crystal; space group; case; functional; remark; calculated bandgap energy [eV]; experimental value
monoclinic Br2 Ca1 O2 Pb2; C2/m; -; an optimally tuned hybrid with spin-orbit coupling; -; 3.6; -
2H-tungsten disulfide; -; -; r2SCAN+rVV10; -; 1.5; band gap 1.35 eV (indirect)
trigonal Cu4 Li4 P3; P-3m1; -; DFT (r2SCAN); -; 0.0; -
tetragonal O4 Sc1 Sr1 Y1; P4122; -; DD-r2SCANH with spin-orbit coupling; -; 6.6; -
SrPbSnF6; P4/nmm; -; r2SCAN+rVV10; -; 3.5; -
tetragonal Au1 Mg2 Rh1; P4/mmm; -; DFT-LDA; -; 0.0; -
orthorhombic calcium silicon nitride (CaSiN2); P212121; -; DFT (PBEsol); -; 3.9; CaSiN2 (orthorhombic, Pbca): optical gap 4.16 eV (powder, diffuse reflection spectrum)
tetragonal Cl1 Li1 O4 Te2; P4/mmm; -; r2SCAN+rVV10; -; 0.6; -
monoclinic F7 In1 Pb1; P21/c; -; hybrid DFT (HSE06); -; 4.1; -
orthorhombic calcium azide (Ca(N3)2); Fddd; -; hybrid DFT (HSE06); -; 4.8; -
monoclinic Li5 Np1 O6; C2/m; -; hybrid DFT (HSE06); -; 2.9; -
TlBiO2(NO3)2; I212121; -; hybrid DFT (HSE06); -; 2.7; -
Sr2ThP2; P-3m1; -; r2SCAN+rVV10; -; 0.0; -
SiSeS; I212121; -; hybrid DFT (HSE06); -; 3.5; -
triclinic Ag1 Cd1 In1 S3; P1; -; DD-RSH-CAM with spin-orbit coupling; -; 1.9; -
rhombohedral Br1 Ge1 I1; R-3m; -; HSE06+D3; -; 2.8; -
orthorhombic I1 Nd4 O4 P1; Cmcm; -; hybrid DFT (HSE06); 4f levels left out; 0.5; -
ilmenite-type potassium metaantimonate; -; -; HSE06+D3; -; 4.9; -
tetragonal pentaniobium trisilicide (Nb5Si3); I4/mcm; -; DFT (PBE); -; 0.0; band gap 0 eV (metallic, no gap)
Zn2ThGe4O12; R-3; -; hybrid DFT (HSE06); -; 5.2; -
antiperovskite Ca3PbO; Pm-3m; -; DFT (PBEsol); -; 0.0; -
tetragonal lithium tetrachlorozincate (Li2ZnCl4); I-42m; start: r²SCAN; GW (G0W0@r2SCAN); -; 8.2; -
monoclinic Ag1 Au1 S2; C2/m; -; hybrid DFT (HSE06); -; 0.6; -
cubic titanium pyrophosphate (TiP2O7); Pa-3; -; DD-r2SCANH; -; 6.0; -
orthorhombic Rh1 Si1 Y1; Pnma; -; r2SCAN+rVV10; -; 0.0; -
LuTcO5; I-4; -; hybrid DFT (HSE06); -; 0.5; -
ilmenite-type ZnSnO3; R-3; -; hybrid DFT (HSE06); -; 3.4; band gap 3.7 eV (powder, optical absorption)
orthorhombic Al1 As4 Ga2 In1; Pmn21; -; hybrid DFT (HSE06); -; 1.4; -
orthorhombic Be1 Cd2 Te3; Imm2; -; hybrid DFT (HSE06); -; 2.1; -
cubic lanthanum zirconate (La2Zr2O7); Fd-3m; -; DFT (r2SCAN); -; 4.6; -
GdOBr; P4/nmm; -; r2SCAN+rVV10; -; 4.2; -
tetragonal Al1 Na1 Po2; I4/mcm; -; hybrid DFT (HSE06); -; 1.4; -